- hexagonal FeSe (iron monoselenide) [P6$_{3}$/mmc, no. 194]: DFT-LDA magnetization M 0.79 μB/atom
- Ge2S3Se, sheet: r2SCAN meta-GGA calculated bandgap 0.52 eV
- HfSnO4 [P21/c]: DFT (PBEsol) relative energy E$_{rel}$ (reference: R$\bar{3}$m structure) -98.39 meV per atom
- B2 MgAg: MACE-MPA-0 (machine-learned potential) G$_{VRH}$ 23.39 GPa, modulus of elasticity (Hill average) 61.81 GPa, second-order elastic constant C$_{11}$ 70.63 GPa, second-order elastic constant C$_{12}$ 51.25 GPa, second-order elastic constant C$_{44}$ 41.57 GPa; vs experiment: C11 85.35 GPa (beta', single crystal, 200 K), C12 56 GPa (B2, single crystal, 298 K), C44 47.55 GPa (single crystal, 300 K, ultrasonic pulse-echo)
- tetragonal Sr$_{2}$SnTiO$_{6}$ [P4/mmm, no. 123], started as P4mm: r2SCAN meta-GGA (remark: doubtful: it includes the strain energy of another functional's geometry) E$_{f}$ -2.99 eV atom⁻¹
- AlB2-type tungsten diboride: PET-OMAD-S (machine-learned potential) mean atomic volume 8.7 Å³/atom; vs experiment: volume 8.03 Å³/atom (diffraction)
- trigonal Ge$_{2}$SbAuTe$_{5}$ [P3m1, no. 156]: rev-vdW-DF2 mean atomic volume 27.6 Å³/atom
- monoclinic Sn$_{2}$Sb$_{2}$Se$_{5}$ [Cm, no. 8], -2% uniaxial strain along [100]: DFT-LDA mean atomic volume 26.6 Å³/atom
- tetragonal MgLa$_{2}$O$_{4}$ [I4/mmm, no. 139]: r2SCAN meta-GGA E$_{f}$ -3.51 eV atom⁻¹
- trigonal Ba$_{3}$SnNb$_{2}$O$_{9}$ [P$\bar{3}$m1, no. 164]: DFT (PBEsol) (remark: doubtful) electron band mass 1.05 m_0
- cubic RbBiO$_{3}$ [Pm$\bar{3}$m, no. 221], -2.4% uniaxial strain along [110], other dimensions held: DFT (PBEsol) calculated bandgap 0.00 eV
- tetragonal MgSc$_{2}$GeO$_{6}$ [P4/mmm, no. 123]: B3LYP calculated minimum direct band gap 3.747 eV
- trigonal InAlNSb [P3m1, no. 156], +2% uniaxial strain along [0001]: DFT (PBE) (remark: without LO-TO splitting) top zone-centre optical mode 631 cm^-1
- TiTaSi4 [Amm2]: PET-OMat-S (machine-learned potential) E$_{f}$ -0.44 eV atom⁻¹
- InBNSb [P3m1], +1.2% biaxial strain in the (0001) plane: DFT-LDA density of states within about 0.2 eV of the Fermi energy 0.127 states/eV per atom, energy relative to the unstrained structure 3.241 meV per atom, mean in-plane normal stress in the tension-positive convention 2.820 GPa
- tetragonal CdZn$_{4}$S$_{5}$ [I$\bar{4}$m2, no. 119]: DFT (PBE) hole effective mass m$_{h}$* harmonically averaged over directions 0.361 m_0